Computed values

trigonal Sn₂Ti₂SSe₇ [P3m1], under uniaxial strain of +2.4% in the [112̄0] direction, other dimensions fixed
functional: rev-vdW-DF2
average nearest-neighbor distance: 2.618 Å
shortest Sn–X distance (X in the first shell): 2.698 Å
d_max from Sn to its first coordination shell: 2.718 Å

rhombohedral NaCrSe₂ [R3̄m], +2% equibiaxial strain in (0001)
functional: PW91
magnetization M: 0.8 μ_B/atom
experiment: unstrained NaCrSe2 (R-3m): saturation moment per atom = 0.75 μB (single crystal, in a saturating field, 2 K, SQUID magnetometry)

monoclinic NbW₂Mo₃ [C2/m], +1.6% equibiaxial strain in (010)
functional: DFT (PBEsol)
average volume per atom: 16 Å3/atom

rooseveltite (BiAsO₄)
functional: PBE+D3(BJ)
remark: doubtful: it includes the strain energy of another functional's geometry
formation energy: -1.4 eV atom⁻¹
experiment: BiAsO4 (phase not stated): formation enthalpy = -795.21 kJ/mol (298.15 K)

MoReS₄, sheet, biaxially strained in plane by +1.5%
functional: DFT (r2SCAN)
D(E) averaged from about 0.2 eV below to about 0.2 eV above EF: 0.704 states/eV per atom
strain energy: 5.198 meV/atom
average in-plane stress (tensile positive): 1.567 N/m

1T-NbTe₂ [P3̄m1]
functional: PBE+D3(BJ)
lowest Γ-point phonon frequency excluding acoustic modes (imaginary reported as negative): 112.4 cm⁻¹

orthorhombic CsLuHf₂O₆ [Pmm2]
functional: DFT (PBEsol)
average volume per atom: 15 Å3/atom

monoclinic Ge₃Sn₃N₈ [Pm]
functional: PET-OMat-S (machine-learned potential)
average volume per atom: 15 Å3/atom

monoclinic Si₆C₅Ge [Cm]
functional: PBE+D3
D(E) averaged from about 0.4 eV below to about 0.4 eV above EF: 0.084 states/eV per atom

orthorhombic In₃AsSb₂ [Imm2]
functional: DFT (PBEsol)
lattice parameter a: 4.513 Å
cell parameter along the b axis: 13.53 Å
unit-cell parameter c: 6.361 Å
ρ: 5.668 g/cm^3
average nearest-neighbor distance: 2.701 Å
shortest In–X distance (X in the first shell): 2.639 Å

tetragonal CoNi₂GeAl₂ [P4mm]
functional: DFT (PBE)
D(E) averaged from about 0.2 eV below to about 0.2 eV above EF: 0.485 states/eV per atom
spin polarization P close to the Fermi level: -4.78 %
maximum local spin moment: 0.619 μB

rhombohedral Co₄NiSi₁₀ [R3̄m], +0.8% equibiaxial strain in (101̄0)
functional: DFT (PBEsol)
theoretical band gap Eg: 0.0 eV

Hg2Zn2Se3Te [Pm]
functional: DFT (PBEsol)
ρ: 6.914 g/cm^3
average nearest-neighbor distance: 2.518 Å
lattice parameter a: 6.965 Å
cell parameter along the b axis: 4.225 Å
unit-cell parameter c: 7.316 Å
β (conventional cell): 90.04 °

TiSn2SiO8 [P-1]
functional: rigid-ion Morse (force field)
isotropic shear modulus μ (Hill approximation): 124.1 GPa
E_Hill: 316.6 GPa
Hill-averaged Poisson ratio: 0.276
longitudinal wave speed cL in a polycrystal: 8.351 km/s
polycrystalline transverse sound velocity: 4.644 km/s
ΘD (elastic): 700.6 K

ZrSnSe4, sheet, +1.5% biaxial strain in its plane
functional: DFT (r2SCAN)
valence band maximum below the vacuum level: 6.3 eV

cubic MnCoAlSi [F4̄3m], uniaxial strain ∥ [111]: -0.75%
functional: DFT (PBE)
⟨vF⟩: 3.098 10⁵ m/s
strain energy: 0.604 meV/atom
uniaxial stress σ (positive in tension): -2.388 GPa

cubic perovskite CsPbI₃
functional: PET-MAD-S 1.6+D3(BJ) (machine-learned potential)
average volume per atom: 50 Å3/atom
experiment: CsPbI3 (Pnma): volume = 44.51 Å³/atom (295 K, diffraction)

hexagonal YCuOS [P6̄m2]
functional: DFT (PBEsol)
ρ: 4.040 g/cm^3
average nearest-neighbor distance: 2.137 Å
lattice parameter a: 4.718 Å
unit-cell parameter c: 4.275 Å
average distance from the Cu site to its 2 nearest neighbors: 2.137 Å

strontiofluorite (SrF₂), +1.6% equibiaxial strain in (110)
functional: DFT (LDA)
electron effective mass: 0.50 m_e

orthorhombic SiSn [Imm2], +2.4% equibiaxial strain in (001)
functional: mBJ
theoretical band gap Eg: 0.2 eV

Ti4N4SO [Cm]
functional: DFT (PBE)
remark: doubtful
direction-averaged hole mass mh (harmonic mean): 3.285 m_e

monoclinic SiS₂ [P2₁/c], +1.5% equibiaxial strain in (100), other strain components zero
functional: revPBE+D3(BJ)
lowest Γ-point phonon frequency excluding acoustic modes (imaginary reported as negative): 91.39 cm⁻¹

orthorhombic Nb₂CSi [Pmmn], P = 12 GPa
functional: DFT (PBE)
D(E) averaged from about 0.2 eV below to about 0.2 eV above EF: 0.570 states/eV per atom

cubic perovskite SrVO₃, P = 12 GPa
functional: SevenNet-l3i5 (machine-learned potential)
compression modulus: 259 GPa

tetragonal Cs₂GeBrI₅ [I4mm]
functional: PET-OMAD-S (machine-learned potential)
isotropic shear modulus μ (Hill approximation): 4.38 GPa
E_Hill: 11.57 GPa
elastic modulus C11: 18.92 GPa
elastic modulus C12: 6.44 GPa
elastic modulus C13: 8.56 GPa
elastic modulus C33: 13.24 GPa

tetragonal Sn₂CO₂ [I4̄m2]
functional: HSE06@PBE
theoretical band gap Eg: 1.3 eV

MnGa4 [Im-3m]
functional: DFT (PBE)
lattice parameter a: 5.616 Å
ρ: 6.260 g/cm^3
average nearest-neighbor distance: 2.432 Å
shortest Ga–X distance (X in the first shell): 2.432 Å
d_max from Ga to its first coordination shell: 2.432 Å
experiment: a = 5.596 Å (cubic PtHg4 type, 300 K, powder X-ray diffraction)

Al2Rh [P4/mmm]
functional: DFT (r2SCAN)
lowest Γ-point phonon frequency excluding acoustic modes (imaginary reported as negative): 181.2 cm⁻¹

CuP2BiSe6 [P-31c], +1.5% uniaxial strain along [11-20], other dimensions held
functional: PBE+D3(BJ)
average nearest-neighbor distance: 2.319 Å
shortest P–X distance (X in the first shell): 2.211 Å
d_max from P to its first coordination shell: 2.265 Å

orthorhombic TiMo₂WTe₈ [Pmm2], -1.5% equibiaxial strain in (010)
functional: rev-vdW-DF2
theoretical band gap Eg: 0.0 eV

MoWSe₄, sheet
functional: MACE-MPA-0 (machine-learned potential)
formation energy: -0.6 eV atom⁻¹

SnGeS₂Se₂, sheet
functional: DFT (PBE)
lattice parameter a: 3.663 Å
cell parameter along the b axis: 6.347 Å
average nearest-neighbor distance: 2.542 Å
thickness t measured between outermost atomic centres: 3.212 Å